Calculated properties

## Li₂AlCoO₄ in P2/m, no. 10
N12 results
remark: without LO-TO splitting
highest zone-center phonon frequency: 651 cm⁻¹

## NiCuTe in F4̄3m, no. 216, under biaxial strain of -2% in the (001) plane
HISS+SOC results
remark: without LO-TO splitting
highest zone-center phonon frequency: 232 cm⁻¹

## Ca₂PtGaN in P4/mmm, no. 123
r²SCAN results
remark: without LO-TO splitting
highest zone-center phonon frequency: 733 cm⁻¹

## Mn₃HgS₂Se₂ in R3m, no. 160
GGA-PBEsol results
remark: not the ground state; without LO-TO splitting
highest zone-center phonon frequency: 306 cm⁻¹

## TiW₂C₂ in Immm, no. 71
HSE results
remark: without LO-TO splitting
highest zone-center phonon frequency: 735 cm⁻¹

## AgTlTe in Pnma, no. 62, under biaxial strain of +0.8% in the (001) plane
r²SCAN results
remark: without LO-TO splitting
highest zone-center phonon frequency: 127 cm⁻¹

## ordered AlP₀.₅As₀.₅ in Pmc2₁, no. 26, +0.5% strain applied along the [100] axis
r²SCAN results
remark: without LO-TO splitting
highest zone-center phonon frequency: 426 cm⁻¹

## ordered InAs₀.₇₅Sb₀.₂₅ in R3m, no. 160, -1.5% (0001) biaxial strain, out-of-plane dimension fixed
GFN1-xTB (tight binding) results
remark: without LO-TO splitting
highest zone-center phonon frequency: 241 cm⁻¹

## In₅GaAsPSb₄ in Cm, no. 8, +1% strain applied along the [100] axis
GGA-PBEsol results
remark: without LO-TO splitting
highest zone-center phonon frequency: 290 cm⁻¹

## Ga₂GeS in R3̄m, no. 166
HSE results
remark: without LO-TO splitting
highest zone-center phonon frequency: 169 cm⁻¹

## Hf₄N in Pm3̄m, no. 221
GGA-PBEsol results
remark: without LO-TO splitting
highest zone-center phonon frequency: 508 cm⁻¹

## ordered ZnTe₀.₅Se₀.₅ in Cm, no. 8, +2.4% (001) biaxial strain, out-of-plane dimension fixed
GGA-PBEsol results
remark: without LO-TO splitting
highest zone-center phonon frequency: 218 cm⁻¹

## ScAuAg in I4mm, no. 107, -1% strain applied along the [110] axis
GGA-PBEsol results
remark: without LO-TO splitting
highest zone-center phonon frequency: 224 cm⁻¹

## Cd₂HgZn₃S₆ in P3m1, no. 156
GGA-PBEsol results
remark: without LO-TO splitting
highest zone-center phonon frequency: 336 cm⁻¹

## Sb2Te2Se in Immm
GGA-PBEsol results
remark: without LO-TO splitting
highest zone-center phonon frequency: 152 cm⁻¹
expt.: Sb2Te2Se (rhombohedral tetradymite-type, R-3m): highest zone-centre phonon = 168 cm⁻¹ (300 K, polarised micro-Raman)

## As₂SO₆ in C2/c, no. 15
r²SCAN results
remark: without LO-TO splitting
highest zone-center phonon frequency: 1270 cm⁻¹

## barium fluorosilicate in R3̄, no. 148
GGA-PBEsol results
remark: without LO-TO splitting
highest zone-center phonon frequency: 710 cm⁻¹

## Li₂CdGeS₂Se₂ in C2, no. 5
PET-OMAD-S (machine-learned potential) results
remark: without LO-TO splitting
highest zone-center phonon frequency: 394 cm⁻¹

## MoTa₂NbC₄ in P4/mmm, no. 123
GGA-PBEsol results
remark: without LO-TO splitting
highest zone-center phonon frequency: 686 cm⁻¹

## CoPd₂In₂ in P3m1, no. 156
GGA-PBEsol results
remark: without LO-TO splitting
highest zone-center phonon frequency: 222 cm⁻¹

## SnS2 in Fd-3m, -3.6% uniaxial strain along [001], other dimensions held
HSE results
remark: without LO-TO splitting
highest zone-center phonon frequency: 337 cm⁻¹
expt.: unstrained SnS2 (P-3m1): highest zone-centre phonon = 339 cm⁻¹ (single crystal, room-temperature far-infrared reflectivity)

## ruthenium in Pm3̄n, no. 223
PET-OMat-S (machine-learned potential) results
remark: without LO-TO splitting
highest zone-center phonon frequency: 306 cm⁻¹

## RhPdZnAl in P4mm, +1.5% uniaxial strain along [110]
PET-MAD-S 1.6 (machine-learned potential) results
remark: without LO-TO splitting
highest zone-center phonon frequency: 327 cm⁻¹

## V2PdAsS4 in P-3m1
PET-MAD-S 1.6 (machine-learned potential) results
remark: without LO-TO splitting
highest zone-center phonon frequency: 479 cm⁻¹

## RbMg₂BO₃Br₂ in R32, no. 155
GGA-PBEsol results
remark: without LO-TO splitting
highest zone-center phonon frequency: 1250 cm⁻¹

## ordered W₀.₅Mo₀.₅Pt₂ in P4/mmm, no. 123, uniaxially strained by +2.4% along [001], zero transverse strain
r²SCAN results
remark: without LO-TO splitting
highest zone-center phonon frequency: 220 cm⁻¹

## Ga₃BNAs₃ in Cm, no. 8
MACE-MPA-0 (machine-learned potential) results
remark: without LO-TO splitting
highest zone-center phonon frequency: 605 cm⁻¹

## Ti₃MoAl₂C₂ in P3m1, no. 156
r²SCAN results
remark: without LO-TO splitting
highest zone-center phonon frequency: 668 cm⁻¹

## Heusler GdPd₂In
HSE results
remark: without LO-TO splitting
highest zone-center phonon frequency: 135 cm⁻¹

## Ga₂PN in P4/mmm, no. 123, under biaxial strain of +1.2% in the (001) plane
PET-OMAD-S (machine-learned potential) results
remark: without LO-TO splitting
highest zone-center phonon frequency: 419 cm⁻¹

## TaWSe₃S in Pm, no. 6
rVV10 results
remark: without LO-TO splitting
highest zone-center phonon frequency: 343 cm⁻¹

## Cu₂HgPbS₄ in I4̄2m, no. 121, under biaxial strain of +1% in the (001) plane
PET-OMat-S (machine-learned potential) results
remark: without LO-TO splitting
highest zone-center phonon frequency: 276 cm⁻¹